First-principles data

According to HSE06+D3, MgGeO3 [P21/m] (at 2 GPa) has a volume of 11.6 Å³/atom. Measurements on MgGeO3 (C2/c) at ambient pressure find a volume of 10.88 Å³/atom (293 K, diffraction).
At the r²SCAN+D3(BJ) level, C6H7NSe3 [P21/m] shows a formation energy of 0.08 eV/atom.